Formula & Symmetry & Functional & Remark & Result & experimental value \\
\hline
pyrochlore O7Sn2Ta2 & - & revPBE+D3 & - & ΔHf -2.13 eV per atom & - \\
B4Mn & P2_1/c & r²SCAN & - & spin magnetic moment μS on the manganese atom 0.74 Bohr magnetons & - \\
B3Ca5FO9 & Cm & revTPSS & - & lattice parameter a 8.148 Å; length of lattice vector b 16.099 Å; lattice parameter c 3.547 Å; unit-cell angle β 100.78 deg & a = 8.129, b = 16.051, c = 3.539 Å (diffraction structure determination, on the paper's own axes) \\
anti-CdCl2-type CY2 & - & HSEsol & - & total magnetic moment per atom 0.12 μ_B/atom & - \\
orthorhombic InLaO3 & Pnma & r²SCAN & - & volume per atom 14.1 Å³ per atom & volume 13.97 Å³/atom (295 K, diffraction) \\
sillenite Bi12GeO20 & - & r²SCAN & - & lattice parameter a 10.191 Å & a = 10.146 Å (cubic, 298 K) \\
beta-Ge3N4 & P6_3/m & PBE+D3 & - & lattice parameter a 8.083 Å; lattice parameter c 3.098 Å & a = 8.032 Å (powder diffraction) \\
Cr2SiO4 & Fddd & PBEsol, at 300 K with vibrations, on the crystal relaxed again in that & - & volume per atom 10.7 Å³ per atom & volume 10.89 Å³/atom (diffraction) \\
CsCl-type BrCs & Pm-3m & r2SCAN+rVV10 & - & electronic part of the relative permittivity (εel) 2.96 & electronic permittivity 2.78 (CsCl structure, 290 K) \\
Bi2Fe4O9 & Pbam & rVV10 & in its own antiferromagnetic order & total magnetic moment per atom 0.00 μ_B/atom & - \\
B1 IRb & - & r2SCAN+D3 & - & electronic part of the relative permittivity (εel) 2.69 & electronic permittivity 2.6 (table mostly at 300 K) \\
alpha-Mg3Bi2 & P-3m1 & r²SCAN & - & rigidity modulus μ of the isotropic aggregate 17.1 GPa; polycrystalline Young's modulus E 44.9 GPa; Poisson's ratio (polycrystalline average) 0.317; elastic stiffness constant C11 70.4 GPa; elastic stiffness constant C12 34.9 GPa; elastic stiffness constant C13 19.8 GPa & shear modulus 13.4 GPa (resonant ultrasound spectroscopy), Young's modulus 36 GPa (by resonant ultrasound spectroscopy) \\
B2O10Pb4S & P2_1/c & MS2 & - & ΔHf -1.64 eV per atom & - \\
Cs & Im-3m & PBEsol & - & total magnetic moment per atom 0.00 μ_B/atom & - \\
baddeleyite (O2Zr) & - & r2SCAN+rVV10 & - & B0 170 GPa & bulk modulus 187 GPa (single crystal, average of single-crystal elastic constants from Brillouin scattering) \\
orthorhombic FeSe2 & - & PBE+U & - & elastic stiffness constant C33 73.6 GPa; elastic stiffness constant C44 20.7 GPa; elastic stiffness constant C66 43.2 GPa & - \\